Computed values

Task: estimate the MGGAC result for ordered CdSe0.5Te0.5 (space group Pmmn).
Answer: calculated energy band gap 0.00 eV

Task: estimate the DFT-PBEsol result for ordered NaSe0.5S0.5 (space group P63mc) (-0.8% equibiaxial strain in (10-10)).
Answer: CBM effective mass 0.35 m_e

Measurements on Bi2Te3 (R-3m) find a volume of 33.95 Å³/atom (diffraction).
Task: estimate the B1WC result for Bi2Te3 (bismuth telluride) (space group R-3c).
Answer: average volume per atom 36.7 Å3/atom

Q: What does DFT-r2SCAN give for In4Co (space group Im-3m)?
A: The net magnetic moment μ is 0.27 μB/atom.

Task: estimate the r²SCAN+rVV10 result for C10H4F2O2S (space group Pnma) (at 6 GPa).
Answer: mh* (harmonic average over directions) 2.430 m_e

Q: What does DFT-HSE06 give for Sn4CuPd2 (space group R-3m) (+1% equibiaxial strain in (11-20))?
A: The density of states N(E) averaged over approximately EF ± 0.2 eV is 0.293 states/eV per atom, the strain energy Es is 1.559 meV atom⁻¹ and the average in-plane stress (tensile positive) is 1.189 GPa.

Q: What does r²SCAN+D3(BJ) give for TiZr3SSe7 (space group P3m1) (+3.6% biaxial strain in the (0001) plane, other dimensions held)?
A: The average in-plane stress (tensile positive) is 4.567 GPa.

Q: What does PBEsol+SOC give for Sn2AuNi9 (space group P4/mmm)?
A: The calculated energy band gap is 0.00 eV.

Task: estimate the DFT-PBEsol result for K2CdSi (space group Cmcm).
Answer: incompressibility 18 GPa

Task: estimate the GAM result for In3B2As5 (space group Imm2) (-1.5% equibiaxial strain in (100)).
Answer: strain energy Es 5.125 meV atom⁻¹ and average in-plane stress (tensile positive) -2.382 GPa

Task: estimate the DFT-r2SCAN result for In2RhV5 (space group P-4m2) (+1.5% [100]/[001] shear strain).
Answer: mean nearest-neighbour (NN) spacing 2.514 Å, d_min(Rh–first shell) 2.490 Å and longest Rh–X distance (X = first-shell neighbor) 3.065 Å

Q: What does r²SCAN+D3(BJ) give for C4H6O2Se2 (space group P-1)?
A: The calculated density is 2.543 g/cm3, the mean nearest-neighbour (NN) spacing is 1.226 Å, the lattice constant b is 5.835 Å, the cell length c is 10.53 Å and the Se-site bond distance averaged over the first neighbor shell is 1.975 Å.

Task: estimate the DFT (LDA) result for AuAgPt3 (space group Cm) (Cm ordering).
Answer: density of states N(E) averaged over approximately EF ± 0.4 eV 0.908 states/eV per atom

Task: estimate the DFT-PBEsol result for VHf2TiO8 (space group C222).
Answer: density of states N(E) averaged over approximately EF ± 0.4 eV 0.289 states/eV per atom, spin polarization ratio near the Fermi energy 90.43 % and maximum site-projected spin moment 0.808 μ_B

Task: estimate the r²SCAN+SOC result for GaRh6Mo (space group P4/mmm) ([100] axis strained uniaxially by -1.2%).
Answer: calculated energy band gap 0.00 eV

Task: estimate the DD-RSH-CAM result for CaAsP (space group Pna21).
Answer: calculated direct band gap 1.914 eV

Task: estimate the MACE-MPA-0 (machine-learned potential) result for MgHg5S3Te3 (space group P3m1).
Answer: G_VRH 13.89 GPa, polycrystalline Young's modulus (Hill) 37.28 GPa, elastic modulus C11 59.96 GPa, elastic modulus C12 33.24 GPa, elastic modulus C13 25.88 GPa and elastic modulus C33 64.03 GPa

Q: What does DFT-r2SCAN give for Ga2PtCe (space group Cmcm) (remark: doubtful: the average over energy may be far from the value at the Fermi level itself, and can even change the other way)?
A: The density of states N(E) averaged over approximately EF ± 0.2 eV is 1.115 states/eV per atom.

Q: What does r²SCAN+D3(BJ) give for HfZr2S6 (space group C2/m) (remark: doubtful)?
A: The CBM effective mass is 0.66 m_e.

Task: estimate the DFT-PBEsol result for BiIn3Ni2 (space group Fmm2) (at the lattice parameters of Ag2In3Bi).
Answer: mean nearest-neighbour (NN) spacing 2.872 Å and mean distance between the nickel site and the 10 closest atoms 2.903 Å

Task: estimate the DFT-PBEsol result for TlGaFe6 (space group P4/mmm).
Answer: ΔEf 0.13 eV per atom

Q: What does HSE06+BSE give for SiO2 (silica) (space group Ama2)?
A: The median optical transition energy is 11.79 eV.

Task: estimate the DFT-HSE06 result for SnY2C (space group P63/mmc).
Answer: elastic modulus C33 180.5 GPa, elastic modulus C44 54.53 GPa, Voigt-Reuss-Hill Poisson ratio ν_VRH 0.218, isotropic aggregate VP 5.332 km s⁻¹, transverse sound velocity vt of the polycrystalline aggregate 3.201 km s⁻¹ and Debye temperature ΘD from the average sound velocity 374.3 K

Q: What does vdW-DF-C09 give for ScCsH2P2O8 (space group P21/c) (uniaxial [100] strain of +4.5%, laterally clamped) (remark: doubtful: the result may have an error that comes from the set-up or the analysis)?
A: The CBM effective mass is 3.28 m_e.